First-principles data

We ran PBEsol on CdHgSe₄Zn₂ [P3m1] and found that its length of lattice vector a is 4.135 angstrom, its c-axis lattice parameter is 13.73 angstrom, its density is 6.202 g/cm^3, its mean nearest-neighbour distance is 2.515 angstrom, its minimum first-shell coordination distance d_min of Cd is 2.599 angstrom and its distance from Cd to its farthest first-shell neighbor is 2.619 angstrom. We ran PBEsol on Fe₃O₄ [Fd3̄m] (remark: not the ground state) and found that its length of lattice vector a is 8.048 angstrom, its density is 5.899 g/cm^3 and its mean nearest-neighbour distance is 1.909 angstrom. In experiments on it, a = 8.396 Å (spinel, powder, crystallite size 95 nm, X-ray diffraction) and the density is 5.2 g/cm³ (magnetite, synthetic). When Cu₃Mn₂O₆Pd [C2] is calculated with PBE+U, the length of lattice vector a is 5.157 angstrom, the cell parameter along the b axis is 9.353 angstrom, the c-axis lattice parameter is 6.176 angstrom and the β (conventional cell) is 108.4 °. We ran PBE on BCSi₄Ti₁₂ [P6̄2m] (biaxially strained by +0.8% in the (0001) plane) and found that its length of lattice vector a is 6.812 angstrom, its c-axis lattice parameter is 6.540 angstrom, its density is 4.483 g/cm^3, its mean nearest-neighbour distance is 2.484 angstrom, its minimum first-shell coordination distance d_min of Si is 2.644 angstrom and its distance from Si to its farthest first-shell neighbor is 2.660 angstrom. We ran PBEsol on FeNiPt₂ [Pmmm] (-2.4% axial strain in the [001] direction) and found that its length of lattice vector a is 2.678 angstrom, its cell parameter along the b axis is 3.688 angstrom, its c-axis lattice parameter is 5.255 angstrom, its density is 16.14 g/cm^3, its mean nearest-neighbour distance is 2.617 angstrom and its minimum first-shell coordination distance d_min of Fe is 2.628 angstrom. Measurements on unstrained FeNiPt2 (ferronickelplatinum, P4/mmm) find a density of 15.39 g/cm³. When As₂In₃P [P3m1] (-1% axial strain in the [0001] direction) is calculated with PBE, the length of lattice vector a is 4.332 angstrom, the c-axis lattice parameter is 10.49 angstrom, the density is 5.119 g/cm^3, the mean nearest-neighbour distance is 2.624 angstrom, the minimum first-shell coordination distance d_min of As is 2.657 angstrom and the distance from As to its farthest first-shell neighbor is 2.665 angstrom. When W4Se3Te5 [P3m1] (-0.8% biaxial strain in the (0001) plane) is calculated with rev-vdW-DF2, the length of lattice vector a is 3.419 angstrom, the c-axis lattice parameter is 27.53 angstrom, the density is 9.597 g/cm^3, the mean nearest-neighbour distance is 2.642 angstrom, the minimum first-shell coordination distance d_min of W is 2.561 angstrom and the distance from W to its farthest first-shell neighbor is 2.728 angstrom. When Co₂Cu [I4/mmm] is calculated with PBE, the length of lattice vector a is 2.545 angstrom, the c-axis lattice parameter is 10.45 angstrom, the density is 8.897 g/cm^3 and the mean nearest-neighbour distance is 2.448 angstrom. When InAlSb2 [R3m] (at 1.5 GPa) is calculated with PBE, the length of lattice vector a is 4.496 angstrom, the c-axis lattice parameter is 22.04 angstrom, the density is 4.975 g/cm^3, the mean nearest-neighbour distance is 2.711 angstrom, the minimum first-shell coordination distance d_min of Al is 2.665 angstrom and the distance from Al to its farthest first-shell neighbor is 2.719 angstrom. When F₂Fe₂K₂O₃ [C2/m] is calculated with PBE+U, the length of lattice vector a is 11.99 angstrom, the cell parameter along the b axis is 8.579 angstrom, the c-axis lattice parameter is 6.349 angstrom and the β (conventional cell) is 91.90 °. We ran PBEsol on Cd₅Ga₃ [Pmmm] (biaxially strained by +2% in the (010) plane) and found that its length of lattice vector a is 3.040 angstrom, its cell parameter along the b axis is 4.078 angstrom, its c-axis lattice parameter is 13.25 angstrom, its density is 7.797 g/cm^3, its mean nearest-neighbour distance is 3.015 angstrom and its minimum first-shell coordination distance d_min of Ga is 2.998 angstrom. We ran r2SCAN on Pd2Ni2SiGe3 [Pm] and found that its length of lattice vector a is 5.486 angstrom, its cell parameter along the b axis is 3.483 angstrom, its c-axis lattice parameter is 6.036 angstrom, its density is 8.295 g/cm^3, its mean nearest-neighbour distance is 2.379 angstrom and its β (conventional cell) is 90.30 °. We ran PBE+D3(BJ) on ordered InSe₀.₇₅S₀.₂₅ [R3m] (biaxially strained by -2.4% in the (0001) plane) and found that its length of lattice vector a is 3.927 angstrom, its c-axis lattice parameter is 49.87 angstrom, its density is 5.449 g/cm^3, its mean nearest-neighbour distance is 2.613 angstrom, its minimum first-shell coordination distance d_min of S is 2.546 angstrom and its distance from S to its farthest first-shell neighbor is 2.546 angstrom. We ran LDA on Ge5Si2C [P3m1] (+1% biaxial strain in the (0001) plane) and found that its length of lattice vector a is 3.793 angstrom, its c-axis lattice parameter is 12.31 angstrom, its density is 4.670 g/cm^3, its mean nearest-neighbour distance is 2.226 angstrom, its minimum first-shell coordination distance d_min of Ge is 2.263 angstrom and its distance from Ge to its farthest first-shell neighbor is 2.444 angstrom. We ran r2SCAN on NiAs-type CrTe [P6₃/mmc] (-1% axial strain in the [112̄0] direction) and found that its length of lattice vector a is 4.135 angstrom, its c-axis lattice parameter is 6.453 angstrom, its density is 6.292 g/cm^3, its mean nearest-neighbour distance is 2.867 angstrom, its minimum first-shell coordination distance d_min of Te is 2.867 angstrom and its distance from Te to its farthest first-shell neighbor is 2.888 angstrom. As measured, unstrained CrTe (NiAs type, P63/mmc) has a = 3.989, c = 6.223 Å. We ran PBE on BCErMn [P4₁] and found that its length of lattice vector a is 3.773 angstrom and its c-axis lattice parameter is 14.69 angstrom. We ran PBE on PtCu3 [Pm-3m] and found that its length of lattice vector a is 3.735 angstrom, its density is 12.29 g/cm^3 and its mean nearest-neighbour distance is 2.641 angstrom. Experimentally, it has a = 3.682 Å (ordered Cu3Au type). We ran PBEsol on Co₃FeMnNi₃ [P4mm] and found that its length of lattice vector a is 3.479 angstrom, its c-axis lattice parameter is 6.952 angstrom, its density is 9.151 g/cm^3, its mean nearest-neighbour distance is 2.444 angstrom, its minimum first-shell coordination distance d_min of Mn is 2.451 angstrom and its distance from Mn to its farthest first-shell neighbor is 2.478 angstrom. When In₈IrLa₂ [P4/mmm] (biaxially strained by +3.6% in the (001) plane) is calculated with r2SCAN, the length of lattice vector a is 4.902 angstrom, the c-axis lattice parameter is 12.09 angstrom, the density is 7.936 g/cm^3, the mean nearest-neighbour distance is 3.118 angstrom, the minimum first-shell coordination distance d_min of La is 3.319 angstrom and the distance from La to its farthest first-shell neighbor is 3.675 angstrom. As measured, unstrained In8IrLa2 (P4/mmm) has a = 4.706, c = 12.312 Å (293 K, diffraction). We ran PBEsol on AlInS₃ [R3c] (biaxially strained by +2% in the (0001) plane) and found that its length of lattice vector a is 6.428 angstrom, its c-axis lattice parameter is 16.55 angstrom, its density is 4.003 g/cm^3, its mean nearest-neighbour distance is 2.449 angstrom, its minimum first-shell coordination distance d_min of S is 2.423 angstrom and its distance from S to its farthest first-shell neighbor is 2.698 angstrom. When NSc [P6₃/mmc] (biaxially strained by +0.75% in the (0001) plane) is calculated with LDA, the length of lattice vector a is 3.687 angstrom, the c-axis lattice parameter is 4.400 angstrom, the density is 3.780 g/cm^3, the mean nearest-neighbour distance is 2.129 angstrom, the minimum first-shell coordination distance d_min of Sc is 2.129 angstrom and the distance from Sc to its farthest first-shell neighbor is 2.200 angstrom. Measurements on unstrained NSc (cubic, Fm-3m) find a density of 4.21 g/cm³ (theoretical density). When InNaO [P4/mmm] (biaxially strained by -2.4% in the (001) plane) is calculated with PBEsol, the length of lattice vector a is 3.267 angstrom, the c-axis lattice parameter is 4.453 angstrom, the density is 5.374 g/cm^3, the mean nearest-neighbour distance is 2.254 angstrom, the minimum first-shell coordination distance d_min of O is 2.227 angstrom and the distance from O to its farthest first-shell neighbor is 2.310 angstrom. We ran PBE+U on CsF₁₀FeIn₂ [Pmma] and found that its length of lattice vector a is 8.186 angstrom, its cell parameter along the b axis is 7.754 angstrom and its c-axis lattice parameter is 6.911 angstrom. We ran PBE on Eu₃GaO [Pm3̄m] (-1.5% axial strain in the [111] direction) and found that its length of lattice vector a is 4.940 angstrom, its density is 7.462 g/cm^3, its mean nearest-neighbour distance is 2.670 angstrom, its minimum first-shell coordination distance d_min of Eu is 2.470 angstrom, its distance from Eu to its farthest first-shell neighbor is 2.470 angstrom and its average strain perpendicular to the loading direction is 0.411 %. When ZrSi3O8 [Fmm2] (-1% uniaxial strain along [001]) is calculated with PBE, the length of lattice vector a is 5.498 angstrom, the cell parameter along the b axis is 13.08 angstrom, the c-axis lattice parameter is 13.89 angstrom, the density is 2.017 g/cm^3, the mean nearest-neighbour distance is 1.649 angstrom and the minimum first-shell coordination distance d_min of O is 1.618 angstrom. When rock-salt HfN [Fm3̄m] (pressure: 20 GPa) is calculated with PBE, the length of lattice vector a is 4.445 angstrom, the density is 14.55 g/cm^3, the mean nearest-neighbour distance is 2.223 angstrom, the minimum first-shell coordination distance d_min of Hf is 2.223 angstrom, the distance from Hf to its farthest first-shell neighbor is 2.223 angstrom and the (V − V0)/V0 is -6.332 %. When HfN (Fm-3m) at ambient pressure is measured, the density is 14 g/cm³ (theoretical density). When HfN (rock-salt, Fm-3m) at ambient pressure is measured, a = 4.54 Å. We ran PBE on ordered Mg₀.₂₅Zn₀.₇₅O [Cm] (+1% axial strain in the [001] direction) and found that its length of lattice vector a is 11.96 angstrom, its cell parameter along the b axis is 3.280 angstrom, its c-axis lattice parameter is 5.736 angstrom, its density is 4.786 g/cm^3, its mean nearest-neighbour distance is 1.995 angstrom and its minimum first-shell coordination distance d_min of Mg is 1.982 angstrom. When an isolated sheet of O₆Pb₃S is calculated with PBEsol, the length of lattice vector a is 5.762 angstrom, the cell parameter along the b axis is 7.105 angstrom, the mean nearest-neighbour distance is 1.890 angstrom and the thickness between the outermost atoms is 6.495 angstrom. When Al₉Ca₃MnSi₅ [P6̄2m] is calculated with PBE, the length of lattice vector a is 6.779 angstrom and the c-axis lattice parameter is 8.228 angstrom. When PtSi₄Ti₃ [Pm] (-2% axial strain in the [001] direction) is calculated with PBEsol, the length of lattice vector a is 4.953 angstrom, the cell parameter along the b axis is 3.747 angstrom, the c-axis lattice parameter is 6.203 angstrom, the density is 6.510 g/cm^3, the mean nearest-neighbour distance is 2.471 angstrom and the minimum first-shell coordination distance d_min of Ti is 2.497 angstrom. When BiLaO₆ScTi [Pm] is calculated with PBEsol, the length of lattice vector a is 5.191 angstrom, the cell parameter along the b axis is 3.515 angstrom, the c-axis lattice parameter is 7.710 angstrom, the density is 6.335 g/cm^3, the mean nearest-neighbour distance is 1.998 angstrom and the β (conventional cell) is 90.20 °. When α-N₄Si₃ [P31c] (biaxially strained by +1% in the (0001) plane) is calculated with PBEsol, the length of lattice vector a is 7.867 angstrom, the c-axis lattice parameter is 5.620 angstrom, the density is 3.093 g/cm^3, the mean nearest-neighbour distance is 1.743 angstrom, the minimum first-shell coordination distance d_min of Si is 1.736 angstrom and the distance from Si to its farthest first-shell neighbor is 1.762 angstrom. When unstrained N4Si3 (α, P31c) is measured, a = 7.752, c = 5.62 Å (wool, X-ray diffraction) and the density is 3.2 g/cm³ (ceramic, hot pressed).